DFT results

Task: estimate the CHGNet 0.3.0 (machine-learned potential) result for Ca6La3SrBa2 in I4mm ((110) plane strained biaxially by +3%) (remark: without LO-TO splitting).
Answer: highest phonon wavenumber at q = 0 (without LO–TO splitting) 124 1/cm

Q: What does PET-OMat-S (machine-learned potential) give for V4N in Cmmm (remark: without LO-TO splitting)?
A: The highest phonon wavenumber at q = 0 (without LO–TO splitting) is 731 1/cm.

Q: What does PBEsol give for CuAg2Fe in P4/mmm (remark: without LO-TO splitting)?
A: The highest phonon wavenumber at q = 0 (without LO–TO splitting) is 226 1/cm.

Q: What does BEEF-vdW give for HgCd3O4 in Pmmm (-1.5% uniaxial strain along [010]) (remark: without LO-TO splitting)?
A: The highest phonon wavenumber at q = 0 (without LO–TO splitting) is 374 1/cm.

Task: estimate the PBEsol result for D022 TaAl3 in I4/mmm (+0.75% shear strain between [100] and [001]) (remark: without LO-TO splitting).
Answer: highest phonon wavenumber at q = 0 (without LO–TO splitting) 360 1/cm

Q: What does PET-OMAD-S (machine-learned potential) give for anti-CdI2-type Ti2O in P-3m1 (remark: without LO-TO splitting)?
A: The highest phonon wavenumber at q = 0 (without LO–TO splitting) is 514 1/cm.

Q: What does HSE06 give for ZnMgP in C2/m (remark: without LO-TO splitting)?
A: The highest phonon wavenumber at q = 0 (without LO–TO splitting) is 332 1/cm.

Task: estimate the GFN1-xTB (tight binding) result for Si2Ge3C in Imm2 (at 10 gigapascals) (remark: without LO-TO splitting).
Answer: highest phonon wavenumber at q = 0 (without LO–TO splitting) 578 1/cm

Task: estimate the PBEsol result for RuIrGeSi in Cmmm (remark: without LO-TO splitting).
Answer: highest phonon wavenumber at q = 0 (without LO–TO splitting) 421 1/cm

Task: estimate the PBEsol result for AuKRbAs in P21/m ((010) plane strained biaxially by -0.75%) (remark: without LO-TO splitting).
Answer: highest phonon wavenumber at q = 0 (without LO–TO splitting) 213 1/cm

Task: estimate the LDA result for AlB2-type TiB2 (uniaxially strained by -2.25% along [11-20]) (remark: without LO-TO splitting).
Answer: highest phonon wavenumber at q = 0 (without LO–TO splitting) 977 1/cm

Q: What does HSE06 give for γ-Ni2SiO4 (remark: without LO-TO splitting)?
A: The highest phonon wavenumber at q = 0 (without LO–TO splitting) is 845 1/cm.
Measurements on it find a highest zone-centre phonon of 848 cm⁻¹ (Raman).

Q: What does PBEsol give for MoS3 in Imma ((001) plane strained biaxially by +1%) (remark: without LO-TO splitting)?
A: The highest phonon wavenumber at q = 0 (without LO–TO splitting) is 462 1/cm.

Q: What does r²SCAN+rVV10 give for SrC2 in P42/mnm (remark: without LO-TO splitting)?
A: The highest phonon wavenumber at q = 0 (without LO–TO splitting) is 1935 1/cm.
When SrC2 (I4/mmm) is measured, the highest zone-centre phonon is 1850 cm⁻¹ (powder).

Q: What does PET-OMAD-S (machine-learned potential) give for AlIn4CuSe8 in P-42m (remark: without LO-TO splitting)?
A: The highest phonon wavenumber at q = 0 (without LO–TO splitting) is 357 1/cm.

Task: estimate the MACE-MPA-0 (machine-learned potential) result for Hg4SSe2Te in Pmm2 (remark: without LO-TO splitting).
Answer: highest phonon wavenumber at q = 0 (without LO–TO splitting) 206 1/cm

Q: What does PBEsol give for AlNb in Cmmm (remark: without LO-TO splitting)?
A: The highest phonon wavenumber at q = 0 (without LO–TO splitting) is 320 1/cm.

Task: estimate the r2SCAN result for GaIrRuV in F-43m (at 4.5 gigapascals) (remark: without LO-TO splitting).
Answer: highest phonon wavenumber at q = 0 (without LO–TO splitting) 247 1/cm

Task: estimate the PBEsol result for Sc2Si2O7 in P21/c (on the lattice of Y2Si2O7) (remark: without LO-TO splitting).
Answer: highest phonon wavenumber at q = 0 (without LO–TO splitting) 1096 1/cm

Task: estimate the HSE06 result for Mg3RbCs2H9 in R-3m (remark: without LO-TO splitting).
Answer: highest phonon wavenumber at q = 0 (without LO–TO splitting) 1252 1/cm

Q: What does PBEsol give for Pb2Be4S3Se3 in P3m1 (on the lattice of Hg2Be4S3Se3) (remark: without LO-TO splitting)?
A: The highest phonon wavenumber at q = 0 (without LO–TO splitting) is 624 1/cm.

Task: estimate the HSE06 result for AlPb2Ir3 in P4/mmm (remark: without LO-TO splitting).
Answer: highest phonon wavenumber at q = 0 (without LO–TO splitting) 341 1/cm

Q: What does r2SCAN give for MgRb2C2O6 in R-3m (remark: without LO-TO splitting)?
A: The highest phonon wavenumber at q = 0 (without LO–TO splitting) is 1428 1/cm.

Q: What does r2SCAN give for AuAg3La2Si4 in C222 (remark: without LO-TO splitting)?
A: The highest phonon wavenumber at q = 0 (without LO–TO splitting) is 425 1/cm.

Task: estimate the r2SCAN result for Ag2H6As2IBr in Pm (remark: without LO-TO splitting).
Answer: highest phonon wavenumber at q = 0 (without LO–TO splitting) 2256 1/cm

Q: What does PBEsol give for TiCo4Ge3 in I4/mmm (remark: without LO-TO splitting)?
A: The highest phonon wavenumber at q = 0 (without LO–TO splitting) is 278 1/cm.

Task: estimate the PET-OMat-S+D3(BJ) (machine-learned potential) result for CdMg3Te4 in P-43m (remark: without LO-TO splitting).
Answer: highest phonon wavenumber at q = 0 (without LO–TO splitting) 272 1/cm

Task: estimate the PET-MAD-S 1.6 (machine-learned potential) result for AgBa2As in Fm-3m (remark: without LO-TO splitting).
Answer: highest phonon wavenumber at q = 0 (without LO–TO splitting) 97 1/cm

Q: What does HSE06 give for Ga2Fe2YC in P4/mmm ((001) plane strained biaxially by +1.5%) (remark: without LO-TO splitting)?
A: The highest phonon wavenumber at q = 0 (without LO–TO splitting) is 502 1/cm.

Q: What does rVV10 give for Ga2TeS in P63mc (at 4 gigapascals) (remark: without LO-TO splitting)?
A: The highest phonon wavenumber at q = 0 (without LO–TO splitting) is 311 1/cm.

Q: What does SevenNet-0 (machine-learned potential) give for InScN in R-3m (remark: without LO-TO splitting)?
A: The highest phonon wavenumber at q = 0 (without LO–TO splitting) is 572 1/cm.

Q: What does PBEsol give for NiTiSi4 in P4/mmm (remark: without LO-TO splitting)?
A: The highest phonon wavenumber at q = 0 (without LO–TO splitting) is 394 1/cm.